Computed values

MACE-MPA-0 (machine-learned potential) run on SnZn3O4 [Cm] finished: energy of formation = -1.36 eV per atom
DFT (PBEsol) run on Si4Ge3C [P-43m] (remark: doubtful) finished: density of states within about 0.2 eV of the Fermi level = 0.060 states/eV per atom
WC run on lanthanum lutetium oxide [P3m1] finished: mean electron mass = 1.13 electron masses
DFT (PBEsol) run on 2H-aluminium nitride finished: theoretical band gap = 4.10 eV [expt.: band gap = 6.2 eV (wurtzite, 300 K, direct)]
DFT (PBEsol) run on gallium orthovanadate [I-4m2] finished: theoretical smallest direct gap = 0.790 eV
r2SCAN meta-GGA run on face-centered cubic platinum finished: volume = 15.4 Å³ per atom [expt.: volume = 15.08 Å³/atom (diffraction)]
PBE+D3(BJ) run on Mo4SeS7 [Cm], +2.25% biaxial strain in the (001) plane finished: lattice constant a = 25.51 Å, lattice constant b = 3.235 Å, lattice constant c = 5.445 Å, density = 5.221 g/cm³, mean distance to the nearest neighbour = 2.404 Å, shortest distance from Se to its first shell of neighbours = 2.520 Å
PET-MAD-S 1.6 (machine-learned potential) run on Ir3Pt [Imm2] finished: volume = 14.6 Å³ per atom
PBE+U run on Ba3Ni2MoO9 [P63/mmc] finished: lattice constant a = 5.707 Å, lattice constant c = 14.33 Å
r2SCAN meta-GGA run on rocksalt vanadium monohydride (remark: without LO-TO splitting) finished: top optical phonon = 1060 cm⁻¹
PBE+D3 run on In [I4/mmm] finished: bulk modulus = 39 GPa [expt.: bulk modulus = 39.6 GPa (isothermal)]
PET-OMAD-S (machine-learned potential) run on ordered Mg0.5Zn0.5HfO3 [R3], ε_biax = -2.4% in the (0001) plane finished: volume = 11.1 Å³ per atom
optB88-vdW run on cubic mercuric telluride [F-43m], in the unit cell of CdTe finished: theoretical band gap = 0.00 eV [expt.: unstrained HgTe (zincblende, F-43m): band gap = 0.0 eV (298 K, zero-gap, direct)]
DFT (PBE) run on face-centered cubic metallic rhodium finished: density of states within about 0.2 eV of the Fermi level = 1.400 states/eV per atom, mean Fermi velocity = 5.797 10⁵ m/s, shear modulus (Hill average) = 151.1 GPa, Young's modulus (Hill average) = 378.2 GPa, elastic constant C11 = 406.6 GPa, elastic constant C12 = 177.3 GPa [expt.: shear modulus = 150 GPa (fcc), Young's modulus = 372 GPa (298 K), C11 = 413 GPa (single crystal), C12 = 194 GPa (single crystal)]
DFT (PBE) run on ordered Hf0.5Zr0.5SeTe, 2D sheet, in-plane ε_xx = ε_yy = +1.2% finished: theoretical band gap = 0.00 eV
DFT (PBEsol) run on FeSi-type cobalt monosilicide, -4.5% [110] uniaxial strain finished: energy relative to the unstrained cell = 24.33 meV/atom
SevenNet-0 (machine-learned potential) run on ordered Ba0.5Ca0.5SnO3 [Fm-3m] finished: volume = 14.1 Å³ per atom
DFT-LDA run on Cu2NF [P-4m2] (remark: doubtful: it includes the strain energy of another functional's geometry) finished: energy of formation = -0.34 eV per atom
PBE+D3 run on Sr2HgP2 [Ibam] finished: theoretical smallest direct gap = 0.523 eV
DFT (PBE) run on FeAl2F9 [P-3m1], +2% biaxial strain in (0001), no Poisson relaxation finished: largest spin moment on one atom = 4.184 μB, mean in-plane stress, positive in tension = 4.671 GPa
PET-MAD-S 1.6 (machine-learned potential) run on gallium(III) antimonide [I-4m2] finished: lowest optical phonon at the zone centre (negative if imaginary) = 75.03 cm⁻¹
r²SCAN+rVV10 run on ordered W0.25Mo0.75S2 [Pmm2], ε_biax = +3% in the (010) plane finished: hole mass (harmonic mean over directions) = 0.626 m_e, energy relative to the unstrained cell = 27.62 meV/atom, mean in-plane stress, positive in tension = 7.959 GPa
DFT (PBE) run on LiPdCu [Imma] finished: density of states within about 0.2 eV of the Fermi level = 0.343 states/eV per atom
r2SCAN meta-GGA run on SrMgO2 [Pnma] (remark: doubtful) finished: hole mass (harmonic mean over directions) = 1.294 m_e
r2SCAN meta-GGA run on Zr6PtZn [Pm-3] finished: theoretical band gap = 0.00 eV
WC run on ordered In0.75Ga0.25Sb [R3m] (remark: doubtful: it includes the strain energy of another functional's geometry) finished: energy of formation = -0.08 eV per atom
PET-MAD-S 1.6 (machine-learned potential) run on Hg2InAs [P63/mmc], at a pressure of 2 GPa (remark: doubtful: it relaxed to a cell whose proportions differ from the given one's by over 8%) finished: volume = 25.5 Å³ per atom
r2SCAN meta-GGA run on ScFe3Pt3P4 [Amm2], nonmagnetic calculation (remark: doubtful: it includes the strain energy of another functional's geometry) finished: energy relative to the ferromagnetic start = 115.4 meV per Fe atom
DFT (PBEsol) run on MnFePt6 [P4/mmm], ε_biax = +1% in the (100) plane finished: lattice constant c = 7.821 Å, density = 18.25 g/cm³, mean distance to the nearest neighbour = 2.722 Å, shortest distance from Mn to its first shell of neighbours = 2.731 Å, longest distance from Mn to its first shell of neighbours = 2.776 Å
vdW-DF-cx run on Rh2Bi [Fm-3m] finished: energy of formation = 0.35 eV per atom
DFT (PBE) run on Sc2GaIn3N6 [Cm], ε_biax = -2% in the (100) plane (remark: doubtful) finished: hole mass (harmonic mean over directions) = 0.483 m_e
r²SCAN+D3(BJ) run on ZnCuIn4O8 [F-43m] finished: theoretical band gap = 0.00 eV